Within PBEsol, CrB-type niobium monoboride is found to have a density of 7.674 g/cm³, a mean distance to the nearest neighbour of 2.136 Å, a lattice constant a of 3.277 Å, a lattice constant b of 8.691 Å, a lattice constant c of 3.152 Å and a mean distance from the Nb site to its 7 nearest neighbours of 2.426 Å. In experiments on NbB (Cmcm), the density is 7.5 g/cm³ and a = 3.297, b = 8.722, c = 3.165 Å (on the paper's own axes).
TaZrC2 in P-6m2, No. 187 was studied in r2SCAN, where its computed band gap equals 0.00 eV.
KICl2 in R-3m was studied in r2SCAN, where its electron effective mass equals 1.09 electron masses.
Within LDA, TaMo in Pm-3m, No. 221 is found to have a volume of 15.9 Å³ per atom.
NaInSe2 in R-3m, No. 166 ((0001) in-plane biaxial strain of +2.4%) was studied in PBE+rVV10L, where its volume equals 25.1 Å³ per atom. As measured, unstrained NaInSe2 (R-3m) has a volume of 23.79 Å³/atom (diffraction).
SrAlSiH in P3m1, No. 156 ((0001) in-plane biaxial strain of -0.75%) was studied in PBEsol, where its elastic constant C33 equals 62.28 GPa, its elastic constant C44 equals 45.69 GPa, its energy relative to the unstrained cell equals 1.238 meV/atom, its mean in-plane stress, positive in tension equals -1.337 GPa, its Poisson's ratio (Hill average) equals 0.194 and its longitudinal speed of sound in a polycrystal equals 5.968 km/s.
Within r2SCAN, rhombohedral antimony ((0001) in-plane biaxial strain of +2%) is found to have a Drude plasma energy (mean over directions) of 2.681 eV, a Drude plasma energy (in the basal plane) of 3.006 eV, a Drude plasma energy (along c) of 1.869 eV, a resistivity times mean free path, ρλ (mean over directions) of 67.51 10⁻¹⁶ Ω m², a resistivity times mean free path, ρλ (in the basal plane) of 55.96 10⁻¹⁶ Ω m² and a resistivity times mean free path, ρλ (along c) of 115.0 10⁻¹⁶ Ω m².
ScCu2 in I4/mmm, No. 139 was studied in r2SCAN, where its volume equals 14.8 Å³ per atom.
Within revTPSS, rock-salt magnesium sulfide (under 5 GPa pressure) is found to have a computed smallest direct gap of 4.473 eV.
CdCNi3 in Pm-3m, No. 221 (lattice parameters set to MgCNi3 values) was studied in PBEsol, where its density of states within about 0.2 eV of the Fermi level equals 0.799 states/eV per atom, its largest spin moment on one atom equals 0.000 μB, its Drude plasma energy (mean over directions) equals 3.509 eV and its resistivity times mean free path, ρλ (mean over directions) equals 11.48 10⁻¹⁶ Ω m².
Within rev-vdW-DF2, ordered Hf0.5Zr0.5C in P4/mmm, No. 123 (remark: doubtful: it includes the strain energy of another functional's geometry) is found to have an energy of mixing from ZrC and HfC in the Fm-3m structure of 6.908 meV/atom.
zinc-blende ZnSe in F-43m was studied in PBE, where its electron effective mass equals 0.10 electron masses. In the lab, ZnSe (F-43m) shows an electron mass of 0.16 m_e (zone-centre band edge, estimated for 0 K).
NbRu2 in I4/mmm, No. 139 was studied in PBEsol, where its elastic constant C13 equals 188.3 GPa, its elastic constant C33 equals 402.9 GPa, its elastic constant C44 equals 48.65 GPa, its Drude plasma energy (mean over directions) equals 5.916 eV, its Drude plasma energy (in the basal plane) equals 6.695 eV and its Drude plasma energy (along c) equals 3.918 eV.
cubic cadmium sulfide in F-43m, No. 216 was studied in PBE, where its electron effective mass equals 0.12 electron masses. When CdS (P63mc) is measured, the electron mass is 0.21 m_e (average weighted mass).
Within PBEsol, 2H-AgGaO2 in P63/mmc is found to have an elastic constant C33 of 438.0 GPa, an elastic constant C44 of 16.39 GPa and a Poisson's ratio (Hill average) of 0.357.
Within PBEsol, AlB2-type yttrium diboride is found to have a density of states within about 0.4 eV of the Fermi level of 0.340 states/eV per atom, a shear modulus (Hill average) of 160.0 GPa, a Young's modulus (Hill average) of 366.9 GPa, an elastic constant C11 of 379.9 GPa, an elastic constant C12 of 49.79 GPa and an elastic constant C13 of 86.64 GPa.
Within r2SCAN+D3(BJ), wurtzite GaN in P63mc (-0.75% biaxial strain in the (0001) plane) is found to have a computed smallest direct gap of 2.561 eV. Experiment gives unstrained GaN (P63mc) a band gap of 3.5 eV (bulk).
Within optB88-vdW, alpha-scandium is found to have a mean Fermi velocity of 2.326 10⁵ m/s.
rock-salt HfN in Fm-3m was studied in PBEsol, where its density of states within about 0.2 eV of the Fermi level equals 0.301 states/eV per atom, its mean Fermi velocity equals 11.04 10⁵ m/s, its Drude plasma energy (mean over directions) equals 9.319 eV and its resistivity times mean free path, ρλ (mean over directions) equals 6.507 10⁻¹⁶ Ω m². Measurements on HfN (Fm-3m) find a plasma energy of 8.01 eV (film, 295 K, Drude-Lorentz fit to published optical spectra).
Within PBE+SOC, Mg3P2 (magnesium phosphide) in P-3m1, No. 164 is found to have an electron effective mass of 0.34 electron masses.
Within PBEsol, silver subfluoride (Ag2F) (uniaxially strained by +2% along [1-100], zero transverse strain) is found to have a lowest optical phonon at the zone centre (negative if imaginary) of 79.34 cm⁻¹, an electron-phonon coupling constant λ of 0.307 and an electrons' mean free path at 300 K of 14.46 nm.
Within PBEsol, ordered Sc0.5Ga0.5N in P3m1, No. 156 ((0001) in-plane biaxial strain of +2%) is found to have a bulk modulus of 140 GPa.
ordered Ge0.75Si0.25 in P-4m2, No. 115 ((001) in-plane biaxial strain of -1.5%) was studied in vdW-DF-cx, where its energy relative to the unstrained cell equals 4.290 meV/atom and its mean in-plane stress, positive in tension equals -2.075 GPa.
Within HSE06, matlockite-type SrFBr in P4/nmm is found to have a computed smallest direct gap of 6.436 eV.
InGa2P3 in I-4m2, No. 119 was studied in PET-OMAD-S (machine-learned potential), where its volume equals 21.8 Å³ per atom.
AgPdSn2 in P-3m1, No. 164 was studied in MACE-MPA-0 (machine-learned potential), where its formation energy equals -0.25 eV per atom.
Within PET-OMat-S (machine-learned potential), AlBN2 in R3m, No. 160 ((0001) in-plane biaxial strain of -1.5%) is found to have an energy relative to the unstrained cell of 7.436 meV/atom and a mean in-plane stress, positive in tension of -9.695 GPa.
Within PBEsol, ordered NaBr0.25Cl0.75 in Pm-3m, No. 221 is found to have a computed band gap of 4.74 eV.
Within PBEsol, HfSiC2 in P3m1, No. 156 (+2% [1-100] uniaxial strain) is found to have a volume of 13.1 Å³ per atom.
ScPt in R-3m, No. 166 was studied in PET-OMAD-S (machine-learned potential), where its volume equals 17.3 Å³ per atom. Experiment gives ScPt (Pm-3m) a volume of 17.45 Å³/atom (diffraction).
Li2PdO2 in Immm, No. 71 was studied in PBE0@PBE, where its computed band gap equals 3.84 eV.
Within PBE, hexagonal tantalum diboride is found to have a density of states within about 0.4 eV of the Fermi level of 0.327 states/eV per atom.